First-principles data

Formula	Symmetry	System	Functional	Remark	Result	observed
Au2AgTeSe3Cl	Cm	-	r2SCAN	-	formation energy -0.09 eV per atom	-
AsFCl2	Cm	at 3 GPa	rVV10	without LO-TO splitting	top zone-centre optical mode 461 cm-1	-
HfTaInAl	P4mm	-	PBEsol	-	resistivity ρ at 300 K 17.3 μΩ·cm	-
Ni-Au-Ag compound Ni2AuAg	Fm-3m	-	GAM	-	electronic density of states near the Fermi level (within about 0.2 eV) 1.607 states/eV per atom; avg. Fermi velocity v_F 1.565 10⁵ m/s; spin polarization ratio near the Fermi energy -77.40 %; Hill-averaged shear modulus G_H 40.80 GPa; Young's modulus (Voigt–Reuss–Hill average) 108.6 GPa; stiffness matrix element C11 119.0 GPa	-
Hf3TiS8	R-3m	-	PET-OMAD-S (machine-learned potential)	-	V/N 21.2 Å³ per atom	-
CuAu-type copper indium sulfide	-	+3% biaxial strain in the (100) plane, other dimensions held	r2SCAN	-	strain energy 18.98 meV atom⁻¹; ⟨σ_∥⟩ (tension positive) 4.466 GPa	-
SnCdCu2SSe3	Cm	+3% uniaxial strain along [010]	optPBE-vdW	-	strain energy 3.896 meV atom⁻¹; axial stress under uniaxial loading (tensile positive) 1.678 GPa	-
Y-Cu-In compound YCuIn5	P4/mmm	-	vdW-DF3-opt2	-	V/N 23.0 Å³ per atom	-
Rh-Ni compound RhNi	P4/mmm	-	r2SCAN	-	electronic density of states near the Fermi level (within about 0.2 eV) 1.467 states/eV per atom; avg. Fermi velocity v_F 3.454 10⁵ m/s; orientationally averaged unscreened plasma frequency 7.468 eV; in-plane Drude plasma frequency 7.575 eV; ω_p ∥ c 7.249 eV; ρ_0λ averaged over transport directions 4.227 10⁻¹⁶ Ω m²	-
sodium yttrium bismuth oxide (Na2YBiO4)	P2/m	-	r²SCANh	-	calculated lowest direct band-gap energy E_dir 3.444 eV	-
lutetium zirconium indium oxide (Lu2ZrInO)	P4/mmm	on the lattice of Y2ZrInO	r2SCAN	-	electronic density of states near the Fermi level (within about 0.2 eV) 0.691 states/eV per atom; orientationally averaged unscreened plasma frequency 3.420 eV; in-plane Drude plasma frequency 3.465 eV; ω_p ∥ c 3.329 eV; ρ_0λ averaged over transport directions 18.55 10⁻¹⁶ Ω m²; bulk resistivity × MFP, basal plane 18.41 10⁻¹⁶ Ω m²	-
Pd-Pt-In compound Pd3PtIn4	Pm	-	r2SCAN	-	mean In-site bond distance (CN = 6) 2.787 Å	-
Sr2BeN2	I4/mmm	-	HSE06	-	calculated VBM–CBM gap 1.82 eV	-
Sc2O2Se	P-3m1	-3% uniaxial strain along [0001]	PBEsol on HSE06 bands+SOC	-	μ_n (directional avg., T = 300 K) 59.96 cm2/V·s; electron mobility along the stress direction at 300 K 50.38 cm2/V·s; average μ_e perpendicular to the stress direction at T = 300 K 64.75 cm2/V·s; 300 K hole mobility μ_p, avg. over crystal directions 65.39 cm2/V·s; hole mobility along the stress direction at 300 K 14.28 cm2/V·s; average hole mobility perpendicular to the stress at 300 K 90.95 cm2/V·s	-
wurtzite BeO	P63mc	-2% biaxial strain in the (10-10) plane	LDA	-	V/N 6.5 Å³ per atom	unstrained BeO (P63mc): volume 6.90 Å³/atom (diffraction)
PtS	P42/mmc	-	PBEsol	-	stiffness matrix element C33 327.2 GPa; stiffness matrix element C44 28.33 GPa; Poisson's ratio (Voigt–Reuss–Hill average) 0.395; longitudinal sound velocity v_l (polycrystalline) 4.344 km/s; shear sound speed (polycrystalline) 1.810 km/s; θ_D from elastic constants 231.4 K	-
Ruddlesden-Popper barium orthostannate	-	-	PET-OMat-S (machine-learned potential)	-	V/N 17.1 Å³ per atom	volume 16.17 Å³/atom (diffraction)
GaIn4PSb4	R3m	-	PET-OMAD-S (machine-learned potential)	-	stiffness matrix element C44 19.06 GPa; Poisson's ratio (Voigt–Reuss–Hill average) 0.292; hardness (Vickers, empirical estimate) 3.292 GPa; longitudinal sound velocity v_l (polycrystalline) 3.666 km/s; shear sound speed (polycrystalline) 1.986 km/s; θ_D from elastic constants 209.0 K	-
TiTa3C2	P3m1	-	PBEsol	-	lowest ω_opt(Γ) (< 0 if imaginary) 27.05 cm-1	-
copper zirconium germanide (CuZrGe)	I4/mmm	-	r²SCAN+SOC	-	electronic density of states near the Fermi level (within about 0.2 eV) 0.286 states/eV per atom	-
Cd2SnGeAs4	I-4	-	rSCAN	-	V/N 26.7 Å³ per atom	-
Al-Ga compound Al8Ga	I4/mmm	-	AM05	-	electronic density of states near the Fermi level (within about 0.2 eV) 0.409 states/eV per atom	-
platinum arsenide (PtAs)	P-3m1	-	rMS-RPBEl	-	formation energy -0.39 eV per atom	-
Na2YBiTe4	P2/m	-1% biaxial strain in the (100) plane	evGW@r²SCAN	-	calculated VBM–CBM gap 2.29 eV	-
strontium metaphosphate	C2/m	-	PBEsol+U	-	electron band mass 0.48 m_0	-
CaFe2O4-type strontium yttrium oxide	-	-	AM05	-	calculated VBM–CBM gap 3.69 eV	band gap 6.1 eV (vacuum-ultraviolet reflectance)
yttrium platinum telluride (Y2Pt2Te)	P-6m2	on the lattice of Y2Ni2Te	r²SCAN+rVV10	-	electronic density of states near the Fermi level (within about 0.2 eV) 0.388 states/eV per atom	-
hafnium tungsten selenide (HfWSe4)	C2/m	-	HSE06	-	calculated VBM–CBM gap 0.00 eV	-
Mo4S3Se2Te3	P3m1	-	HISS	-	calculated lowest direct band-gap energy E_dir 0.714 eV	-
Hf-Au-Al compound HfAuAl	F-43m	-	PET-OMAD-S (machine-learned potential)	without LO-TO splitting	top zone-centre optical mode 262 cm-1	-
Pd-Cu-Au-Zn compound Pd6CuAu2Zn3	Cmmm	at 20 GPa	PET-OMat-S (machine-learned potential)	-	lowest ω_opt(Γ) (< 0 if imaginary) 83.69 cm-1	-
cadmium silver vanadium sulfide (CdAg2VS4)	I-4	-	PET-OMat-S (machine-learned potential)	-	lowest ω_opt(Γ) (< 0 if imaginary) 45.04 cm-1	-